Calculations on SrRuO3 (space group Imma) with DFT-PBEsol yield a density of states within about 0.2 eV of the Fermi level of 0.476 states/eV per atom, a spin polarisation near the Fermi level of -22.73 % and a largest spin moment on one atom of 0.964 μB. When SrRuO3 (Pnma) is measured, the ordered moment is 1.4 μB (for Ru, neutron powder diffraction).
With DFT-r2SCAN, we obtain for Ba₂Mg₂Sb₃ (space group C2/m) (+1% axial strain along [001] at fixed cross-section) a hole mass (harmonic mean over directions) of 0.452 m_e, an energy relative to the unstrained cell of 0.705 meV/atom and a uniaxial stress, positive in tension of 0.710 GPa.